Calculated properties

Compound & Space group & Functional & Result & experimental value \\
\hline
perovskite KMgF3 & Pm-3m & r2SCAN shifted to the HSE06 gap & photon energy hν at the 10 per micron onset of direct absorption 10.37 eV; α at 589 nm (direct transitions only) 0.00 per μm; photovoltaic efficiency limit of a 0.5 μm film from direct optical transitions 0.0 % & - \\
K$_{2}$InCl$_{5}$·H$_{2}$O & Pnma & r2SCAN meta-GGA & atomic volume 22.9 Å³/atom & volume 22.60 Å³/atom (diffraction) \\
CaY2Si2 & P4/mbm & r2SCAN meta-GGA & volume-specific absorption cross-section σ$_{abs}$/V of a small sphere in H₂O (400–700 nm) 14 μm²/μm³; volume-specific absorption cross-section σ$_{abs}$/V of a small sphere in H₂O (700–1350 nm) 4.2 μm²/μm³ & - \\
Sc$_{8}$Rh & I4/mmm & r2SCAN meta-GGA & volume-specific absorption cross-section σ$_{abs}$/V of a small sphere in H₂O (400–700 nm) 23 μm²/μm³; volume-specific absorption cross-section σ$_{abs}$/V of a small sphere in H₂O (700–1350 nm) 6.2 μm²/μm³ & - \\
Li$_{2}$HfPd$_{2}$ & I4/mmm & r2SCAN meta-GGA & V$_{zz}$ at the Li nucleus -0.01 ×10²¹ V/m²; V$_{zz}$ at the Hf nucleus 10.2 ×10²¹ V/m²; EFG asymmetry parameter η at the Hf site 0.00; abs(C$_{Q}$) for Hf 832 MHz; Hf NQR frequency ν$_{NQR}$ (highest line) 178 MHz; V$_{zz}$ at the Pd nucleus -6.08 ×10²¹ V/m² & - \\
Nb$_{2}$SiTe$_{4}$ & P$\bar{1}$ & r2SCAN+rVV10 & stiffness matrix element C$_{24}$ 2.2 GPa; stiffness matrix element C$_{25}$ 1.3 GPa; stiffness matrix element C$_{26}$ 0.5 GPa; stiffness matrix element C$_{34}$ 26.8 GPa; stiffness matrix element C$_{35}$ -1.8 GPa; stiffness matrix element C$_{36}$ 2.2 GPa & - \\
double perovskite Sr$_{2}$CaOsO$_{6}$ & - & HSE06 hybrid DFT & calculated minimum direct band gap 1.35 eV & - \\
Sr$_{4}$BiPt$_{4}$O$_{11}$ & P$\bar{1}$ & HSE06 hybrid DFT & calculated band gap 0.78 eV & - \\
Ca$_{3}$La$_{3}$Sn$_{4}$ & Amm2 & r2SCAN meta-GGA & atomic volume 32.5 Å³/atom & - \\
V$_{2}$GeN & P6$_{3}$/mmc & r2SCAN meta-GGA & formation energy -0.81 eV/atom & - \\
RbTl$_{2}$VCl$_{5}$ & Immm & r2SCAN+U+rVV10 & largest spin magnetic moment in an atom-centered sphere 2.44 Bohr magnetons & - \\
Cu3MgMn4O12 & Im-3 & r2SCAN+U & mean Bader basin volume V$_{Bader}$ of Cu 9.0 Å³; mean Bader basin volume V$_{Bader}$ of Mg 5.4 Å³; mean Bader basin volume V$_{Bader}$ of Mn 6.5 Å³; mean Bader basin volume V$_{Bader}$ of O 10.5 Å³ & - \\